β-quartz GeO<sub>2</sub>
functional: mBJ
calculated smallest direct gap: 5.298 eV
expt.: GeO2 (rutile, P42/mnm): band gap 4.68 eV (10 K, optical absorption)

trigonal SnGe<sub>4</sub>C (P3m1)
functional: PET-OMat-S (machine-learned potential)
K<sub>0</sub>: 59 GPa

hexagonal WO<sub>2</sub> (P6<sub>3</sub>/mmc)
functional: PBE+D3(BJ)
mean atomic volume: 11.6 A^3/atom
expt.: WO2 (P21/c): volume 11.09 Å³/atom (diffraction)

α′-Ag<sub>3</sub>In (Pm-3m), under biaxial strain of +0.5% in the (110) plane
functional: GGA-PBE
density of electronic states g(E) within roughly 0.2 eV on either side of the Fermi level: 0.289 states/eV per atom
mean carrier speed at the Fermi energy: 12.44 10⁵ m/s

orthorhombic TiOCl (Pmmn), (001) plane strained biaxially by +3%, remaining dimensions unchanged
functional: r2SCAN+D3(BJ)
remark: doubtful
distance from titanium to the closest atom in its first coordination shell: 2.027 Å

baddeleyite (ZrO<sub>2</sub>), under biaxial strain of -0.75% in the (001) plane
functional: rigid-ion Morse (force field)
energy difference ΔE with respect to the unstrained lattice: 2.253 meV atom⁻¹
avg. in-plane stress (+ = tension): -4.066 GPa

beta-Sn (I4<sub>1</sub>/amd), under biaxial strain of +2% in the (001) plane
functional: PET-OMat-S (machine-learned potential)
mean atomic volume: 29.4 A^3/atom
expt.: unstrained Sn (I41/amd): volume 27.06 Å³/atom (298 K, diffraction)

orthorhombic ordered Na<sub>0.5</sub>Li<sub>0.5</sub>BF<sub>4</sub> (Amm2)
functional: HSE06@PBE
calculated band gap E<sub>g</sub>: 10.47 eV

cubic MnCoSn<sub>2</sub> (Fm-3m), under biaxial strain of -1.6% in the (111) plane
functional: PET-OMat-S (machine-learned potential)
remark: not the ground state
mean atomic volume: 15.6 A^3/atom

tetragonal ordered LiCuSe<sub>0.5</sub>Te<sub>0.5</sub> (P4mm)
functional: r²SCAN
mean atomic volume: 17.5 A^3/atom

monoclinic TlNaH<sub>2</sub>O<sub>2</sub> (Pm)
functional: mBJ
conduction-band effective mass: 0.75 m₀

cubic Si (Pm-3m), under biaxial strain of +1% in the (111) plane
functional: r2SCAN+D3(BJ)
density of electronic states g(E) within roughly 0.2 eV on either side of the Fermi level: 0.405 states/eV per atom
mean carrier speed at the Fermi energy: 13.43 10⁵ m/s
energy difference ΔE with respect to the unstrained lattice: 1.288 meV atom⁻¹
avg. in-plane stress (+ = tension): 1.356 GPa

TiBiFe2O6 (R3)
functional: GGA-PBE
mean atomic volume: 11.8 A^3/atom

tetragonal ordered Hf<sub>0.5</sub>Zr<sub>0.5</sub>C (P4/mmm)
functional: GGA-PBE
unit-cell parameter a: 3.310 Å
cell length c: 4.680 Å
volumetric mass density: 9.513 g/cm^3
avg. NN distance r<sub>NN</sub>: 2.340 Å
distance from hafnium to the closest atom in its first coordination shell: 2.340 Å
maximum first-shell bond length around hafnium: 2.341 Å

AlN (P63/mmc)
functional: r²SCAN
static dielectric constant κ: 17.7
expt.: AlN (wurtzite, P63mc): static permittivity 9.14 (quoted from earlier experiment)

rhombohedral PbGeMo<sub>2</sub>Te<sub>6</sub> (R3)
functional: LDA (VWN)
calculated band gap E<sub>g</sub>: 0.00 eV

tetragonal LaIrP (I4<sub>1</sub>md), under biaxial strain of -0.75% in the (110) plane
functional: PET-OMAD-S (machine-learned potential)
mean atomic volume: 20.2 A^3/atom

orthorhombic Hf<sub>4</sub>Ti<sub>4</sub>Si<sub>5</sub> (Cmmm), under biaxial strain of -1.5% in the (001) plane
functional: WC
density of electronic states g(E) within roughly 0.4 eV on either side of the Fermi level: 0.802 states/eV per atom

trigonal In<sub>3</sub>PAs<sub>2</sub> (P3m1)
functional: GFN1-xTB (tight binding)
VRH shear modulus G: 15.94 GPa
Young's modulus E in the Hill approximation: 43.77 GPa
single-crystal elastic constant C11: 81.59 GPa
single-crystal elastic constant C12: 48.20 GPa
single-crystal elastic constant C13: 41.66 GPa
single-crystal elastic constant C33: 91.20 GPa

ZnHgI4 (P-4m2), -2.4% uniaxial strain along [100], other dimensions held
functional: PBE+D3
calculated band gap E<sub>g</sub>: 1.55 eV

hexagonal PtPdSi (P6<sub>3</sub>/mmc)
functional: GGA-PBEsol
density of electronic states g(E) within roughly 0.2 eV on either side of the Fermi level: 0.483 states/eV per atom

monoclinic Zn<sub>6</sub>STe<sub>5</sub> (Cm), under biaxial strain of -1% in the (010) plane
functional: GGA-PBE
unit-cell parameter a: 15.70 Å
cell length b: 4.308 Å
cell length c: 10.07 Å
volumetric mass density: 5.386 g/cm^3
avg. NN distance r<sub>NN</sub>: 2.552 Å
distance from tellurium to the closest atom in its first coordination shell: 2.604 Å

cubic CaTiO<sub>3</sub>
functional: GGA-PBEsol
conduction-band effective mass: 0.53 m₀

Pb4SSe2Te (C2/m), +2% uniaxial strain along [010]
functional: GGA-PBE
calculated smallest direct gap: 0.387 eV

rhombohedral InSbSe<sub>2</sub>Te (R3m)
functional: PBE+D3(BJ)
single-crystal elastic constant C33: 39.28 GPa
single-crystal elastic constant C44: 8.91 GPa
Poisson's ratio (Voigt–Reuss–Hill average): 0.335

AlAs, under biaxial strain of -0.5% in the (001) plane
functional: GGA-PBEsol
mean atomic volume: 23.3 A^3/atom
expt.: unstrained AlAs (F-43m): volume 22.67 Å³/atom (diffraction)

cubic ordered Ge<sub>0.5</sub>Si<sub>0.5</sub>O<sub>2</sub> (F-43m)
functional: GW (G0W0 from PBE)
calculated band gap E<sub>g</sub>: 7.60 eV

rhombohedral SiC (R-3m)
functional: optB88-vdW
VRH shear modulus G: 168.2 GPa
Young's modulus E in the Hill approximation: 388.9 GPa
single-crystal elastic constant C11: 464.4 GPa
single-crystal elastic constant C12: 69.02 GPa
single-crystal elastic constant C13: 37.47 GPa
expt.: SiC (hexagonal (α)): shear modulus 192 GPa (ceramic, 293 K, high purity, hot-pressed powder); SiC (α, P63mc): Young's modulus 490 GPa (single crystal, whisker, tensile modulus along whisker axis)

beta-Si<sub>3</sub>N<sub>4</sub>, initial symmetry P63/m
functional: DFT-LDA
remark: doubtful: it includes the strain energy of another functional's geometry
total-energy difference E − E_I-43d: -80.57 meV atom⁻¹

tetragonal Ni<sub>9</sub>Al<sub>3</sub>C (P4/mmm), under biaxial strain of +2.4% in the (001) plane
functional: GGA-PBE
energy difference ΔE with respect to the unstrained lattice: 8.532 meV atom⁻¹
avg. in-plane stress (+ = tension): 4.942 GPa

GaAlAsSb (P3m1)
functional: PET-MAD-S 1.6 (machine-learned potential)
single-crystal elastic constant C44: 27.67 GPa
Poisson's ratio (Voigt–Reuss–Hill average): 0.258
H<sub>V</sub> (empirical estimate): 4.901 GPa
longitudinal acoustic velocity (polycrystalline average): 4.623 km/s
transverse elastic wave velocity in the polycrystal: 2.640 km/s
Debye temperature derived from elastic moduli: 294.2 K

Sb<sub>2</sub>SeTe<sub>2</sub>, sheet, in-plane ε<sub>xx</sub> = ε<sub>yy</sub> = +2%
functional: HSE06@PBE
remark: doubtful
CBM depth below vacuum: 4.34 eV